NiCuAl3 in No. 164 was studied in r²SCAN, where its density equals 4.82 g/cm3, its energy relative to the most stable decomposition products equals -12 meV atom⁻¹, its atomization energy per atom equals 4.32 eV/atom and its electronic DOS g(E_F) equals 0.18 per eV per atom.
Ti3W in No. 225 was studied in r²SCAN, where its shear modulus G equals 17 GPa and its elastic modulus equals 49 GPa.
Within r²SCAN+rVV10, RbPrO2 in No. 166 is found to have a shear modulus G of 43 GPa and an elastic modulus of 110 GPa.
Bi5Ir2O12 in No. 12 was studied in r²SCAN, where its cell volume per atom equals 14.5 Å^3/atom.
Sc4C3 in No. 220 was studied in r²SCAN, where its density equals 3.84 g/cm3, its energy relative to the most stable decomposition products equals -46 meV atom⁻¹ and its atomization energy per atom equals 6.21 eV/atom.
Within r²SCAN+rVV10, quasi-harmonic to first order, Bi4As2Se3 in P-3m1 is found to have an average linear thermal expansion coefficient from 300 to 1000 K calculated with r2SCAN of 16.8 ×10⁻⁶ K⁻¹, an α_V B_T (300 K, r²SCAN) of 1.93 MPa/K, an average Grüneisen parameter at 300 K (r2SCAN) of 1.34 and a mean linear thermal expansion coefficient at 300 K from r2SCAN of 16.6 ×10⁻⁶ K⁻¹.
Within HSE06, NaSrScBr6 in P-31c is found to have a cell volume per atom of 32.8 Å^3/atom.
Within r²SCAN, CaB3C3 in No. 155 is found to have a shear modulus G of 58 GPa and an elastic modulus of 152 GPa.
Within r²SCAN, Li2AcAlS4 in I-42m is found to have a calculated energy gap of 3.12 eV.
MnHg2Ga4Sn2 in No. 10 was studied in r²SCAN, where its ΔH_f equals 0.06 eV/atom.
Within HSE06, CdZn3Se2S2 in No. 115 is found to have a cell volume per atom of 22.8 Å^3/atom.
Within r²SCAN, MgMnSe2 in P-4m2 is found to have a shear modulus G of 16 GPa and an elastic modulus of 45 GPa.
Be6SiO8 in No. 31 was studied in r²SCAN, where its ΔH_f equals -2.95 eV/atom.
In experiments on Mg2GeO4 (Fd-3m), the volume is 10.01 Å³/atom (diffraction). Within r²SCAN, at 300 K with vibrations, gamma-magnesium orthogermanate is found to have a vibrationally corrected r²SCAN volume at 300 K of 10.14 Å^3/atom.
Within r²SCAN, ZnSnF6 (zinc hexafluorostannate) in No. 148 is found to have a shear modulus G of 28 GPa and an elastic modulus of 61 GPa.
Cd6InSb4I3 in No. 146 was studied in r²SCAN, where its density equals 5.25 g/cm3, its energy relative to the most stable decomposition products equals 12 meV atom⁻¹ and its atomization energy per atom equals 1.95 eV/atom.
Experimentally, BiF3 (cubic D03 type, Fm-3m) has a density of 8.73 g/cm³. Experimentally, BiF3 (phase not stated) has a cohesive energy of 3.47 eV per atom (heats of formation). BiF3 (bismuth(III) fluoride) in No. 167 was studied in r²SCAN, where its density equals 4.78 g/cm3, its energy relative to the most stable decomposition products equals 110 meV atom⁻¹ and its atomization energy per atom equals 3.71 eV/atom.
AgAsTeO6 in No. 163 was studied in r²SCAN, where its r2SCAN-BTE κ_l ∥ a at 300 K equals 5.81 W/m-K, its phonon thermal conductivity along b at 300 K from r²SCAN Boltzmann transport calculations equals 5.81 W/m-K, its lattice thermal conductivity along the c axis at 300 K (BTE, r2SCAN) equals 0.99 W/m-K, its phonon mean free path at which the normalized cumulative κ_L reaches 0.5 (BTE with r2SCAN, T = 300 K) equals 8.1 nm, its lattice contribution to the thermal conductivity at 300 K (directional average, single isotope per element, r2SCAN + BTE) equals 4.25 W/m-K and its Γ_4ph/Γ_total of heat-carrying phonons at 300 K (r2SCAN, BTE) equals 14.9 %.
Within r²SCAN, Sc3Mg2AlB12 in No. 191 is found to have a ΔH_f of -0.52 eV/atom.
Cd4In8Sn4AsP15 in No. 8 (temperature: 300) was studied in Boltzmann equation in r²SCAN+rVV10, where its r²SCAN+rVV10 κ_l,avg at T = 300 K equals 20.1 W/m-K, its 300 K lattice thermal conductivity (LTC) in the lowest-κ direction from r2SCAN Boltzmann transport calculations equals 18.69 W/m-K, its ratio of maximum to minimum directional lattice thermal conductivity at 300 K from the Boltzmann transport equation with the r2SCAN functional equals 1.13 and its average phonon linewidth-to-frequency ratio at 300 K from the Boltzmann transport equation with r2SCAN equals 0.47 %.
Mg3BiN in P63/mmc was studied in r²SCAN, where its calculated energy gap equals 1.09 eV.
Within Boltzmann equation in r²SCAN, LaAgO2 in R-3m is found to have a ratio of maximum to minimum directional lattice thermal conductivity at 300 K from the Boltzmann transport equation with the r2SCAN functional of 1.20, a 300 K lattice thermal conductivity (LTC) in the lowest-κ direction from r2SCAN Boltzmann transport calculations of 7.70 W/m-K, a mean phonon Γ/ω (r2SCAN, 300 K) of 2.7 % and a directionally averaged lattice thermal conductivity κ_L at 300 K from the r2SCAN phonon BTE of 8.21 W/m-K.
Cs2Hg2ZnSiSe6 in No. 15 was studied in r²SCAN, where its cell volume per atom equals 31.5 Å^3/atom.
Within r²SCAN+rVV10, Rb2ZrAs2 in No. 115 is found to have a net magnetic moment μ of 0.00 μB/atom.